Computed values

When NaCl-type SnTe is calculated with optB86b-vdW, the orientation-averaged shear modulus G is 29.1 GPa, the Young's modulus of a randomly oriented polycrystal is 71.4 GPa, the ν_iso is 0.228, the single-crystal elastic constant C11 is 128 GPa, the single-crystal elastic constant C12 is 1.4 GPa and the single-crystal elastic constant C13 is 1.4 GPa. In the lab, it shows a shear modulus of 20.8 GPa (isotropic average of measured elastic constants), a Young's modulus of 51.2 GPa (ultrasonic pulse echo), a Poisson's ratio of 0.267 (isotropic average of measured elastic constants), a C11 of 112.5 GPa (298 K) and a C12 of 2.1 GPa (cubic, 293 K).
When hcp Y in P63/mmc is calculated with revTPSS, the orientation-averaged shear modulus G is 28.0 GPa, the Young's modulus of a randomly oriented polycrystal is 68.8 GPa, the ν_iso is 0.229, the single-crystal elastic constant C11 is 80.8 GPa, the single-crystal elastic constant C12 is 25.8 GPa and the single-crystal elastic constant C13 is 20.8 GPa. In experiments on it, the shear modulus is 25.5 GPa (α), the Young's modulus is 66.3 GPa (derived from other measured elastic data), the Poisson's ratio is 0.243 (α), the C11 is 77.9 GPa (295 K, measured values compiled by Hearmon), the C12 is 28.5 GPa (hexagonal, single crystal, 298 K, adiabatic) and the C13 is 21 GPa (hcp, single crystal, 350 K).